Calculated properties

Cs2 O3 Pb1 in Cmcm / DD-r2SCANH with spin-orbit coupling / DD-r2SCANH minimum direct gap minus fundamental gap: 0.01 eV
antiperovskite MgCo3C in Pm-3m / r2SCAN / enthalpy of formation: 0.05 eV atom⁻¹
Fe9 Si2 Ti7 in R-3m / r2SCAN / enthalpy of formation: -0.35 eV atom⁻¹
B2 La1 O6 Ti1 in P-1 / r2SCAN / calculated energy gap: 0.89 eV
cesium silver iron chloride double perovskite / r2SCAN+U+rVV10 / ρ$_{calc}$: 4.03 g cm⁻³ / energy above the convex hull of competing phases: -21 meV per atom
Mn2 Pd1 Te3 in P-6m2 / r2SCAN+rVV10 / shear modulus: 22 GPa / Young modulus: 59 GPa
CaWO4 in I41/amd / r2SCAN / V/N: 15.0 A^3/atom [expt.: CaWO4 (I41/a): volume = 13.03 Å³/atom (diffraction)]
CsHfO2F in P4/mmm / HSEsol / enthalpy of formation: -3.08 eV atom⁻¹
Fe4 K13 O17 in I4 / r2SCAN+U / maximum local magnetic moment: 2.32 μ_B / net magnetization: 0.21 T / energy gain of the FM state over the most stable alternative spin configuration: 1 meV per magnetic atom
rhombohedral chromium tribromide / r2SCAN+rVV10 / maximum local magnetic moment: 2.85 μ_B / net magnetization: 0.33 T / energy gain of the FM state over the most stable alternative spin configuration: 1 meV per magnetic atom [expt.: ordered moment = 2.83 μB (rhombohedral BiI3 type, for Cr, polarized neutron diffraction), saturation magnetisation = 0.339 T (BiI3 type)]
F6 Fe2 Li1 in P321 / r2SCAN+U / maximum local magnetic moment: 4.08 μ_B / net magnetization: 0.64 T / energy gain of the FM state over the most stable alternative spin configuration: -18 meV per magnetic atom
C1 Ir3 Li4 Sn1 in P3m1 / r2SCAN / ρ$_{calc}$: 9.65 g cm⁻³ / cohesive energy per atom: 4.46 eV atom⁻¹ / electronic DOS g(E$_F$): 0.33 per eV per atom